Calculated properties

InSb-IV [Cmcm] by AM05 -> D(E) averaged from about 0.4 eV below to about 0.4 eV above E_F 0.378 states/eV per atom
monoclinic Mg2AsP3 [C2] by hybrid DFT (HSE06) -> calculated energy band gap 1.82 eV
tetragonal Be2CuGaS4 [I-42m] by MVS -> hole conductivity effective mass (directional harmonic mean) 0.739 m_0
orthorhombic InB3P2As2 [Amm2] by DFT (PBEsol) -> incompressibility 106 GPa
cubic TiTaNbIr [F-43m], biaxially strained by -0.5% in the (001) plane by PET-MAD-S 1.6 (machine-learned potential) (remark: without LO-TO splitting) -> highest optical phonon frequency at Γ 238 cm⁻¹
triclinic CuAg3Si2Se6 [P1] by hybrid DFT (HSE06) -> highest zone-center phonon frequency of the computed cell 462.2 cm⁻¹, mixing energy relative to Cu2SiSe3 and Ag2SiSe3 in the Cmc21 structure 5.805 meV/atom
tetragonal AlB3N4 [P-4m2], at 3 gigapascals by DFT (r2SCAN) -> length of lattice vector a 2.662 Å, unit-cell parameter c 7.744 Å, calculated density 3.492 g cm⁻³, mean NN distance 1.621 Å, shortest B nearest-neighbour distance 1.593 Å, longest B–X distance (X = first-shell neighbor) 1.602 Å
cubic TiS2 [Fd-3m] by DFT (PBEsol) -> incompressibility 53 GPa [experiment: TiS2 (P-3m1): bulk modulus 45.9 GPa (by x-ray diffraction under pressure)]
ThSi2-type YSi2 [I41/amd], +1.5% uniaxial strain along [100] by PET-OMat-S (machine-learned potential) -> wavenumber of the lowest-lying optical phonon at the Brillouin zone centre (negative if imaginary) 92.50 cm⁻¹
monoclinic copper germanium sulfide, biaxially strained by +1.5% in the (010) plane by DFT (r2SCAN) -> E_strain 3.861 meV/atom, mean in-plane stress σ_∥ (positive = tensile) 2.220 GPa
rhombohedral SnGeBi2Te5 [R3m], ε_[1-100] = +1.6%, uniaxial by r²SCAN+rVV10 -> mean ε_trans -0.487 %
monoclinic Sc2InAlN4 [C2/m] by rVV10 (remark: doubtful: it includes the strain energy of another functional's geometry) -> formation energy from the elements -1.16 eV per atom
rhombohedral Ca2InIO6 [R3] by DFT (PBEsol) -> G_VRH 29.95 GPa, Hill-averaged Young's modulus 79.57 GPa, second-order elastic constant C11 133.5 GPa, second-order elastic constant C12 68.11 GPa, second-order elastic constant C13 54.30 GPa
tetragonal YInSbAsO8 [I-4m2] by DFT (PBEsol) -> hole conductivity effective mass (directional harmonic mean) 1.819 m_0, G_VRH 51.64 GPa, Hill-averaged Young's modulus 138.0 GPa, second-order elastic constant C11 229.2 GPa, second-order elastic constant C12 62.67 GPa
tetragonal LiCuSc2Se4 [I-42m] by optB88-vdW -> calculated E_g^dir 1.530 eV
AcScTeO6 [P312] by MACE-MPA-0+D3(BJ) (machine-learned potential) -> volume per atom 14.7 Å³/atom
TaNb2SiC4 [P3m1], at 4.5 GPa by DFT (r2SCAN) -> length of lattice vector a 3.287 Å, unit-cell parameter c 11.02 Å, calculated density 7.132 g cm⁻³, mean NN distance 1.998 Å
tetragonal Li2InGaSe4 [I-42m] by r²SCANh -> volume per atom 24.4 Å³/atom
tetragonal Sc3CuIn2 [P4/mmm] by DFT (r2SCAN) -> length of lattice vector a 3.301 Å, calculated density 5.763 g cm⁻³, mean NN distance 2.955 Å, average distance from Cu to its 8 nearest neighbors 2.805 Å
monoclinic RbBe2F5 [C2], shear strain of +3% between the [010] and [100] directions by DFT (PBEsol) -> wavenumber of the lowest-lying optical phonon at the Brillouin zone centre (negative if imaginary) 47.20 cm⁻¹, one-third of the trace of the high-frequency dielectric tensor 1.883, orientationally averaged refractive index in the long-wavelength limit 1.372 [experiment: unstrained RbBe2F5 (phase not stated): refractive index 1.332 (mean index)]
cubic RhSn2 [Fm-3m], biaxially strained by +2% in the (001) plane by HISS -> volume per atom 21.1 Å³/atom [experiment: unstrained RhSn2 (I4/mcm): volume 19.37 Å³/atom (diffraction)]
tetragonal AgIn2AsSe2 [I-4m2] by optB88-vdW -> wavenumber of the lowest-lying optical phonon at the Brillouin zone centre (negative if imaginary) 19.02 cm⁻¹
rhombohedral GaAlP2 [R3m] by r²SCAN+rVV10+SOC -> volume per atom 20.3 Å³/atom
tetragonal WZr4TiN6 [P4mm], fixed HfZr4TiN6 cell by r²SCAN+D3(BJ)-ATM -> calculated energy band gap 0.00 eV